Calculated properties

When A15 Nb3Ga [Pm-3n] is calculated with DFT (r2SCAN), the average DOS within approximately ±0.4 eV of the Fermi level is 1.147 states/eV per atom. Experiment gives Ta2N (P-31m) a = 5.285, c = 4.919 Å. Experiment gives Ta2N (P63/mmc) a density of 15.6 g/cm³ (300 K, bulk material). We ran DFT (PBEsol) on hexagonal tantalum heminitride [P-31m] and found that its lattice parameter a is 5.261 Å, its c-axis length is 4.917 Å, its density ρ is 15.89 g/cc, its average nearest-neighbor distance is 2.137 Å and its average nearest-neighbor distance around N (CN = 6) is 2.144 Å. We ran rVV10 on a 2D form of monoclinic ordered Sc2Se0.5Te2.5 [Cm] (1-layer) and found that its cleavage energy Ecl is 0.37 J/m². When orthorhombic RbAlO2 (rubidium aluminate) [Pna2_1] is calculated with DFT (PBE) (remark: without LO-TO splitting), the highest optical phonon frequency at Γ is 893 1/cm. When a (11-20) film of KBiS2 (about 10 Å thick, with Ag for the outermost K) is calculated with DFT (PBEsol), the average nearest-neighbor distance is 2.682 Å, the distance between the outermost atomic planes is 7.990 Å and the substituent–host nearest-neighbor distance in the film is 2.515 Å. We ran PBEsol+U on N substituting for O (site 6 of 8) in Hf2ZrTiO8 [Pmm2] (6.25% N) and found that its net spin magnetic moment per cell is 1 μB and its largest local magnetic moment (spin contribution) is 0.778 μB. We ran PET-OMat-S (machine-learned potential) on a neutral missing magnesium atom in trigonal SrMg2N2 [P-3m1] (30-atom supercell, elemental reference states) and found that its energy of formation is 3.65 eV. We ran MACE-MPA-0+D3(BJ) (machine-learned potential) on orthorhombic ZrTiN2I2 [Pmm2] and found that its enthalpy of formation is -1.46 eV per atom. When BaSO3 [Pnma] is calculated with SevenNet-l3i5 (machine-learned potential), the isotropic shear modulus μ (Hill approximation) is 17.95 GPa, the Young's modulus (Voigt–Reuss–Hill average) is 47.03 GPa, the max. Γ phonon freq. (computed cell) is 936.2 1/cm, the Poisson's ratio from the Hill-averaged bulk and shear moduli is 0.310, the speed of sound (longitudinal, polycrystalline) is 3.934 km/s and the speed of sound (shear waves, polycrystal) is 2.064 km/s. Experiment gives GaP (F-43m) an ionisation energy of 6.05 eV. We ran HSE06@PBE on the (10-10) face of hexagonal gallium monophosphide (6.6 Å thin film) and found that its IP is 5.70 eV. When substitutional gold on the copper site (next to 8 Al and 3 Co) in trigonal CoNiCu2Al6 [P3m1] (1/6 substitution) is calculated with DFT (PBEsol), the average DOS within approximately ±0.4 eV of the Fermi level is 0.237 states/eV per atom. When substitutional oxygen on the nitrogen site (site 3 of 8) in monoclinic ordered Ge0.5Si2.5N4 [Pm] (1/16 substitution) is calculated with PBE+D3(BJ), the largest local magnetic moment (spin contribution) is 0.385 μB. When the (10-10) face of L1₁-ordered PtCu (5.5 Å thin film) is calculated with DFT (PBE), the average nearest-neighbor distance is 2.590 Å, the slab thickness between the outermost nuclei is 4.582 Å and the shortest interatomic distance is 2.554 Å. When orthorhombic ordered Ta0.5Nb0.5N [Cmc2_1] is calculated with DFT (r2SCAN), the enthalpy of formation is -1.34 eV per atom. We ran DFT (r2SCAN) on the (001) surface of CaBi2 [Cmcm] (6.8 Å film) and found that its surface energy γ is 0.66 J/m². When the (11-20) face of hexagonal diyttrium dioxide sulfide (7.6 Å thin film) is calculated with DFT (PBE), the average nearest-neighbor distance is 2.296 Å, the slab thickness between the outermost nuclei is 5.951 Å and the shortest interatomic distance is 2.146 Å. When the (100) surface of GaAlP2 [P-4m2] (9.6 Å film) is calculated with DFT (LDA), the IP is 5.65 eV. We ran r²SCAN+rVV10 on a sheet of 1T-SnSe2 [P-3m1] (2 layers) and found that its IP is 6.28 eV. We ran PBE+D3(BJ) on HfPt2SSe5 [Cm] and found that its enthalpy of formation is -0.69 eV per atom. When a film, in (010) orientation, of ZrO2 (zirconium(IV) oxide) (roughly 8 Å in thickness, outermost Zr sites occupied by Sn) is calculated with DFT (r2SCAN), the IP is 6.10 eV. When a neutral missing nitrogen atom in orthorhombic CsNC [Amm2] (supercell of 36 atoms) is calculated with DFT (PBEsol), the mean radial displacement of the defect's first coordination shell (positive outward) is -0.787 Å and the maximum change in position of a host atom is 0.787 Å. We ran DFT (PBEsol) on substitutional chlorine on the nitrogen site (next to 4 Hf, 1 Nb and 1 Zr) in orthorhombic Hf2ZrNbN4 [Cmmm] (1/16 substitution) (remark: doubtful) and found that its substitutional energy is 4.57 eV. When the (1 1 0) face of orthorhombic PtNiZn2 [Pmmm] (8.6 Å thin film) is calculated with DFT (PBEsol), the surface energy γ is 1.60 J/m². We ran PBE+D3(BJ) on the (11-20) face of trigonal InAlPSb [P3m1] (8.5 Å thin film) and found that its calculated band gap is 0.94 eV. We ran DFT (PBEsol) on Ge substituting for Si (site 1 of 2) in ScSi2TaO8 [I-4m2] (1 in 6) and found that its substitutional energy is 3.75 eV. Experiment gives undoped ZrS3 (P21/m) a band gap of 1.91 eV. We ran r²SCAN+D3(BJ)-ATM on substitutional nitrogen on the sulfur site (site 3 of 3) in monoclinic ZrS3 (zirconium trisulphide) [P2_1/m] (+2% (001) epitaxial strain, dopant fraction 1/24) (remark: doubtful) and found that its calculated widest band gap in the vicinity of the Fermi level is 0.854 eV. We ran HSE06@PBE on the (0 1 0) face of monoclinic ordered GeS0.2Te0.8 [Cm] (4.1 Å thin film) and found that its calculated band gap is 0.85 eV. We ran DFT (LDA) on a neutral Pt-on-Ge antisite in Pt6Ge2Si [P31m] (27-atom cell, from the pure elements) and found that its energy of formation is 1.86 eV. We ran r²SCAN+D3(BJ) on a 2D form of CdI2-type magnesium diiodide (number of layers: 4) and found that its average nearest-neighbor distance is 2.916 Å, its distance between the outermost atomic planes is 23.97 Å and its mean layer spacing is 6.877 Å. Experimentally, InSe (layered, R3m) has an electron affinity of 4.45 eV (few layers). We ran DFT (LDA) on a 2D form of monoclinic indium(II) selenide (number of layers: 2) and found that its electron affinity (EA) is 4.22 eV. We ran DFT (PBEsol) on a neutral missing indium atom in CuPt-ordered In0.5Ga0.5As [R3m] (supercell of 28 atoms) (remark: doubtful) and found that its net spin magnetic moment per cell is 0.172 μB and its largest local magnetic moment (spin contribution) is 0.030 μB. When SnSiGe2 [Pm] is calculated with DFT (PBEsol), the average DOS within approximately ±0.4 eV of the Fermi level is 0.074 states/eV per atom.